When Pt2Ta in Cmcm is calculated with HSE, the formation energy from the elements is -0.94 eV/atom.

We ran r²SCAN on WY6O12 in R-3 and found that its formation energy from the elements is -3.64 eV/atom. When WY6O12 (R-3) is measured, the formation enthalpy is -3.6515 eV/atom.

We ran r2SCAN+D3(BJ) on ordered Si0.75Ge0.25S2 in I-42m and found that its formation energy from the elements is -0.70 eV/atom.

When MoBaO4 in I4_1/amd is calculated with LDA, the formation energy from the elements is -2.83 eV/atom. Measurements on MoBaO4 (scheelite, tetragonal, I41/a) find a formation enthalpy of -2.67 eV/atom (powder, 298.15 K, solution calorimetry).

When high-temperature hexagonal Al2BaO4 is calculated with GGA-PBEsol, the formation energy from the elements is -3.08 eV/atom. Experimentally, Al2BaO4 (P63) has a formation enthalpy of -2326 kJ/mol.

When Ti2PtSi2 in P4/mbm is calculated with HSE (remark: doubtful: it includes the strain energy of another functional's geometry), the formation energy from the elements is -1.00 eV/atom.

When Al2In4NSb2As3 in Pm is calculated with PBEsol+D3(BJ) (remark: doubtful: it includes the strain energy of another functional's geometry), the formation energy from the elements is -0.01 eV/atom.

When CaB2SnO6 in R-3c is calculated with MACE-MPA-0 (machine-learned potential), the formation energy from the elements is -2.57 eV/atom.

We ran GGA-PBEsol on Au2AgLa in I4/mmm and found that its formation energy from the elements is -0.53 eV/atom.

We ran PET-OMAD-S (machine-learned potential) on MoTaZrSi6 in P2 and found that its formation energy from the elements is -0.57 eV/atom.

When Ca2LaO2 in R-3m is calculated with LDA (remark: doubtful: it includes the strain energy of another functional's geometry), the formation energy from the elements is -2.45 eV/atom.

We ran r²SCAN on Sn2CuBaGe in I4mm and found that its formation energy from the elements is -0.39 eV/atom.

We ran AM05 on AuScTe2 in R3m (remark: doubtful: it includes the strain energy of another functional's geometry) and found that its formation energy from the elements is -0.71 eV/atom.

We ran OFR2 on GaIn2RuMg2 in C2/m and found that its formation energy from the elements is -0.08 eV/atom.

When GaIr2Ti in P4/mmm is calculated with HSE (remark: doubtful: it includes the strain energy of another functional's geometry), the formation energy from the elements is -0.88 eV/atom.

When BaH2CdO2Cl2 in P3m1 is calculated with HSE, the formation energy from the elements is -1.63 eV/atom.